DFT results

compound	space group	system	measured	functional	result
InVO4	Cmcm	-	volume 13.53 Å³/atom (diffraction)	r2SCAN+D3(BJ)-ATM	volume 13.4 A^3/atom
trigonal KMgBiBr₆	P312, trigonal	-	-	DFT (LDA)	theoretical lowest direct bandgap 3.274 eV
orthorhombic GaAlB₂As₄	Amm2, orthorhombic	-	-	vdW-DF2	harmonic mean of the directional hole effective masses 0.106 m_0
tetragonal Nb₄N₅	I4/m, tetragonal	(001) plane strained biaxially by -0.8%	-	DFT (LDA)	mean density of states in a window of roughly ±0.2 eV centred on E_F 0.207 states/eV per atom